{"formula": "L12 ScPt3", "sg": "Pm-3m, No. 221", "xc": "optB88-vdW", "elastic stiffness constant C44 [GPa]": 114.8, "Poisson's ratio from the Hill-averaged bulk and shear moduli": 0.299, "longitudinal wave speed cL in a polycrystal [km s⁻¹]": 4.488, "aggregate shear-wave velocity VS [km s⁻¹]": 2.402, "Debye temperature derived from elastic moduli [K]": 316.0}
{"formula": "ordered Hg0.5Zn0.5Se", "sg": "P3m1, No. 156", "xc": "SevenNet-0 (machine-learned potential)", "elastic stiffness constant C44 [GPa]": 12.57, "Poisson's ratio from the Hill-averaged bulk and shear moduli": 0.362, "longitudinal wave speed cL in a polycrystal [km s⁻¹]": 3.184, "aggregate shear-wave velocity VS [km s⁻¹]": 1.480, "Debye temperature derived from elastic moduli [K]": 165.1}
{"formula": "ordered Ga0.5In0.5Sb", "sg": "P3m1, No. 156", "xc": "DFT-PBEsol", "elastic stiffness constant C44 [GPa]": 19.60, "Poisson's ratio from the Hill-averaged bulk and shear moduli": 0.278, "hardness (Vickers, empirical estimate) [GPa]": 3.610, "longitudinal wave speed cL in a polycrystal [km s⁻¹]": 3.716, "aggregate shear-wave velocity VS [km s⁻¹]": 2.061, "Debye temperature derived from elastic moduli [K]": 216.2}
{"formula": "InAlO3", "sg": "R3c", "xc": "SevenNet-0 (machine-learned potential)", "elastic stiffness constant C44 [GPa]": 71.99}
{"formula": "Fe4CoPt2Ni", "sg": "R3m, No. 160", "xc": "EAM (force field)", "elastic stiffness constant C44 [GPa]": 62.62}
{"formula": "InAs", "sg": "P63mc", "case": "on the lattice of InSb", "xc": "vdW-DF-C09", "remark": "doubtful", "elastic stiffness constant C44 [GPa]": 16.92, "Poisson's ratio from the Hill-averaged bulk and shear moduli": 0.090, "longitudinal wave speed cL in a polycrystal [km s⁻¹]": 3.082, "aggregate shear-wave velocity VS [km s⁻¹]": 2.068, "Debye temperature derived from elastic moduli [K]": 205.0, "observed": "unstrained InAs (F-43m): Poisson's ratio 0.282 (isotropic average of measured elastic constants), longitudinal speed of sound 4.28 km/s, transverse speed of sound 2.35 km/s, Debye temperature 248 K"}
{"formula": "CoPtCu", "sg": "I4mm", "xc": "PET-OMat-S (machine-learned potential)", "elastic stiffness constant C44 [GPa]": 109.1, "Poisson's ratio from the Hill-averaged bulk and shear moduli": 0.302, "longitudinal wave speed cL in a polycrystal [km s⁻¹]": 4.627, "aggregate shear-wave velocity VS [km s⁻¹]": 2.465, "Debye temperature derived from elastic moduli [K]": 349.0}
{"formula": "ScBi2TiO6", "sg": "R3, No. 146", "xc": "PET-OMat-S (machine-learned potential)", "elastic stiffness constant C44 [GPa]": 46.28, "Poisson's ratio from the Hill-averaged bulk and shear moduli": 0.340, "longitudinal wave speed cL in a polycrystal [km s⁻¹]": 4.660, "aggregate shear-wave velocity VS [km s⁻¹]": 2.292, "Debye temperature derived from elastic moduli [K]": 323.6}
{"formula": "AgCd2CCl", "sg": "P4/mmm", "xc": "MACE-MPA-0 (machine-learned potential)", "elastic stiffness constant C44 [GPa]": 14.16, "Poisson's ratio from the Hill-averaged bulk and shear moduli": 0.349, "longitudinal wave speed cL in a polycrystal [km s⁻¹]": 3.855, "aggregate shear-wave velocity VS [km s⁻¹]": 1.858, "Debye temperature derived from elastic moduli [K]": 231.9}
{"formula": "GeSnSeTe", "sg": "R3m", "xc": "PET-OMat-S (machine-learned potential)", "elastic stiffness constant C44 [GPa]": 20.68, "Poisson's ratio from the Hill-averaged bulk and shear moduli": 0.259, "longitudinal wave speed cL in a polycrystal [km s⁻¹]": 2.986, "aggregate shear-wave velocity VS [km s⁻¹]": 1.703, "Debye temperature derived from elastic moduli [K]": 184.5}
{"formula": "Co6Ge2Si", "sg": "P-6, No. 174", "xc": "PET-OMat-S (machine-learned potential)", "elastic stiffness constant C44 [GPa]": 95.47, "Poisson's ratio from the Hill-averaged bulk and shear moduli": 0.297, "longitudinal wave speed cL in a polycrystal [km s⁻¹]": 5.901, "aggregate shear-wave velocity VS [km s⁻¹]": 3.169, "Debye temperature derived from elastic moduli [K]": 466.7}
{"formula": "ordered Hf1.5Zr1.5Al3C5", "sg": "P3m1, No. 156", "xc": "PET-OMAD-S (machine-learned potential)", "elastic stiffness constant C44 [GPa]": 167.9, "Poisson's ratio from the Hill-averaged bulk and shear moduli": 0.199, "longitudinal wave speed cL in a polycrystal [km s⁻¹]": 7.525, "aggregate shear-wave velocity VS [km s⁻¹]": 4.614, "Debye temperature derived from elastic moduli [K]": 664.5}
{"formula": "FeCoMn", "sg": "P3m1", "xc": "PET-OMat-S (machine-learned potential)", "elastic stiffness constant C44 [GPa]": 108.4, "Poisson's ratio from the Hill-averaged bulk and shear moduli": 0.234, "longitudinal wave speed cL in a polycrystal [km s⁻¹]": 6.223, "aggregate shear-wave velocity VS [km s⁻¹]": 3.667, "Debye temperature derived from elastic moduli [K]": 555.9}
{"formula": "B2 LaHg", "xc": "PBE+D3", "elastic stiffness constant C44 [GPa]": 27.93, "Poisson's ratio from the Hill-averaged bulk and shear moduli": 0.344, "longitudinal wave speed cL in a polycrystal [km s⁻¹]": 2.934, "aggregate shear-wave velocity VS [km s⁻¹]": 1.429, "Debye temperature derived from elastic moduli [K]": 155.5}
{"formula": "VAl3O6", "sg": "R3, No. 146", "xc": "PET-OMat-S+D3(BJ) (machine-learned potential)", "elastic stiffness constant C44 [GPa]": 113.7}
{"formula": "ordered In0.5GaAl0.5S3", "sg": "R3, No. 146", "xc": "SevenNet-0 (machine-learned potential)", "elastic stiffness constant C44 [GPa]": 15.17, "Poisson's ratio from the Hill-averaged bulk and shear moduli": 0.382, "longitudinal wave speed cL in a polycrystal [km s⁻¹]": 4.936, "aggregate shear-wave velocity VS [km s⁻¹]": 2.157, "Debye temperature derived from elastic moduli [K]": 270.0}
{"formula": "molybdenum (Mo)", "xc": "DFT-PBE", "elastic stiffness constant C44 [GPa]": 102.0, "observed": "C44 109.2 GPa (single crystal, 273 K)"}
{"formula": "ordered Mg2Sn0.5Ge0.5", "sg": "P4/mmm, No. 123", "xc": "DFT-PBEsol", "elastic stiffness constant C44 [GPa]": 35.07, "Poisson's ratio from the Hill-averaged bulk and shear moduli": 0.221, "longitudinal wave speed cL in a polycrystal [km s⁻¹]": 5.195, "aggregate shear-wave velocity VS [km s⁻¹]": 3.110, "Debye temperature derived from elastic moduli [K]": 358.0}
{"formula": "Al2AsBi", "sg": "P3m1, No. 156", "case": "on the lattice of Al2AsSb", "xc": "DFT (LDA)", "remark": "doubtful", "elastic stiffness constant C44 [GPa]": 24.35, "Poisson's ratio from the Hill-averaged bulk and shear moduli": 0.313, "longitudinal wave speed cL in a polycrystal [km s⁻¹]": 4.383, "aggregate shear-wave velocity VS [km s⁻¹]": 2.285, "Debye temperature derived from elastic moduli [K]": 259.4}
{"formula": "In2GaAs3", "sg": "P3m1, No. 156", "xc": "DFT-r2SCAN", "elastic stiffness constant C44 [GPa]": 28.54, "Poisson's ratio from the Hill-averaged bulk and shear moduli": 0.274, "hardness (Vickers, empirical estimate) [GPa]": 4.875, "longitudinal wave speed cL in a polycrystal [km s⁻¹]": 4.357, "aggregate shear-wave velocity VS [km s⁻¹]": 2.432, "Debye temperature derived from elastic moduli [K]": 270.1}
{"formula": "delta-niobium nitride", "xc": "DFT-r2SCAN", "elastic stiffness constant C44 [GPa]": 68.12, "Poisson's ratio from the Hill-averaged bulk and shear moduli": 0.337, "longitudinal wave speed cL in a polycrystal [km s⁻¹]": 7.703, "aggregate shear-wave velocity VS [km s⁻¹]": 3.824, "Debye temperature derived from elastic moduli [K]": 574.4, "observed": "C44 117 GPa (295 K, neutron scattering), Poisson's ratio 0.26 (sound velocity), Debye temperature 363 K (calorimetric, heat capacity); NbN (hexagonal epsilon-NbN, P63/mmc): longitudinal speed of sound 8.77 km/s (ceramic, 300 K, ultrasonic interferometry), transverse speed of sound 4.91 km/s (ceramic, 300 K, ultrasonic interferometry)"}
{"formula": "ZrMoN2", "sg": "P-3m1, No. 164", "xc": "PET-OMAD-S (machine-learned potential)", "elastic stiffness constant C44 [GPa]": 221.6}
{"formula": "Ta4WVC6", "sg": "P3m1, No. 156", "xc": "PET-OMAD-S (machine-learned potential)", "elastic stiffness constant C44 [GPa]": 208.8}
{"formula": "ordered Sc0.5In0.5N", "sg": "P4/mmm, No. 123", "xc": "MACE-MPA-0 (machine-learned potential)", "elastic stiffness constant C44 [GPa]": 119.7, "Poisson's ratio from the Hill-averaged bulk and shear moduli": 0.237, "longitudinal wave speed cL in a polycrystal [km s⁻¹]": 7.252, "aggregate shear-wave velocity VS [km s⁻¹]": 4.258, "Debye temperature derived from elastic moduli [K]": 609.6}